Computed values

According to DFT (LDA), a neutral N vacancy (site 2 of 4) in InGa3N4 (P3m1) (32-atom cell, from the pure elements) (remark: doubtful: it includes the strain energy of another functional's geometry) has a formation energy of 3.9 eV.

At the DFT (PBE) level, Cl substituting for O (site 2 of 4) in BaSrRu2O6 (Amm2) (1 in 18) (remark: doubtful) shows a net spin moment of the cell of 4.26 μB.

At the DFT (PBEsol) level, Hf2ZrCN2(10-10) surface (P-3m1) (5.6 Å thin film) shows a work function of 3.5 eV.

According to DFT (r2SCAN), PtPb4(100) surface (P4/nbm) (13.4 Å thin film) has a work function of 3.9 eV.

According to DFT (LDA), a (001) slab of molybdomenite (lead(II) selenite) (19.2 Å thin film) (remark: doubtful: it includes the strain energy of another functional's geometry) has a surface energy of 0.3 J/m2.

At the rSCAN level, elemental silicon (Si) shows a volume of 20 Å³/atom. As measured, Si (Fd-3m) has a volume of 20.02 Å³/atom (diffraction).

According to DFT (PBEsol), Ag substituting for Ge in alpha-PbO2-type GeO2 (Pbcn) (25% Ag) (remark: doubtful: the moment doesn't fit the electron count, so bands are partly filled on this k-mesh) has a net spin moment of the cell of 0.757 μB and a largest spin moment on one atom of 0.266 μB.

At the DFT (PBE) level, the (11-20) surface of hexagonal-diamond Ge (P63/mmc) (4.1 Å film, hydrogen-capped) shows a surface energy relative to the bulk and H2 molecules of 0.280 J/m².

According to HSE06@PBE, an isolated sheet of molybdic anhydride-II (P21/m) (N = 2 layers) has an electron affinity of 6.3 eV. In experiments on MoO3 (Pnma), the electron affinity is 6.4 eV.

At the PET-OMat-S (machine-learned potential) level, ordered Ga0.75Al0.25As0.25P0.5Sb0.25 (Pmm2) shows a volume of 24 Å³/atom.

According to PET-MAD-S 1.6 (machine-learned potential), the (110) surface of Li4NH (I41/a) (6.8 Å film) has a surface energy of 0.9 J/m2.

At the HSE06@PBE level, Cd2ZnTe3(11-20) surface (P3m1) (4.6 Å thin film) shows a theoretical band gap of 2.7 eV.

According to DFT (PBE), NbTi3Si4 (Pmmm) has a density of states within about 0.4 eV of the Fermi level of 0.573 states/eV per atom.

According to DFT (PBE), cobalt distannide (CoSn2) (I4/mcm) has a volume of 19 Å³/atom. When it is measured, the volume is 18.42 Å³/atom (diffraction).

At the DFT (LDA) level, L12 TaCo3(111) surface (6.2 Å thin film) (remark: doubtful: it includes the strain energy of another functional's geometry) shows a surface energy of 3.3 J/m2.

At the TPSS level, a neutral Cu_i center in SnOS (P213) (24-atom supercell, referenced to the pure elements) (remark: doubtful: it includes the strain energy of another functional's geometry) shows a formation energy of 1.7 eV.

At the vdW-DF-C09 level, an isolated sheet of α-tin(II) oxide (N = 4 layers) shows an electron affinity of 3.9 eV. In the lab, SnO (P4/nmm) shows an electron affinity of 3.8 eV (printed film about 4 nm thick, UPS).

According to DFT (r2SCAN), the (11-20) surface of Ga4AlP2As3 (R3m) (3.9 Å film) has an ionization potential of 5.6 eV.

At the DFT (r2SCAN) level, a neutral V_Sn center (3-fold site) in Sn4As3 (R-3m) (28-site supercell) shows a mean outward shift of the defect site's first shell of neighbours of 0.108 Å and a largest shift of a host atom of 0.322 Å.

At the HSE03 level, ordered CuGa0.5Al0.5O2(10-10) surface (P-3m1) (12.6 Å thin film) shows an ionization potential of 5.7 eV.

According to r2SCAN+D3(BJ), a Sc_W center (site 2 of 2) in ordered W0.5Mo0.5SSe (P3m1) (site fraction 1/8) has a lattice constant a of 3.258 Å, a lattice constant c of 25.24 Å, a mean distance from the doped site to its 6 nearest neighbours of 2.535 Å and a change in volume per atom of 0.878 %.

According to r2SCAN+D3(BJ), ordered AlP0.5Sb0.5(11-20) surface (R3m) (6.2 Å thin film) has a surface energy of 0.9 J/m2.

At the DFT (PBEsol) level, MoIr3(111) surface (Pm-3m) (4.4 Å thin film) shows a mean distance to the nearest neighbour of 2.570 Å, a distance between the film's outermost nuclei of 2.082 Å and a shortest distance between two atoms of 2.570 Å.

According to rev-vdW-DF2, Br substituting for Te in SnPtS2Te2 (P2/m) (25% Br) (remark: doubtful) has a mean distance from the doped site to its 3 nearest neighbours of 2.875 Å.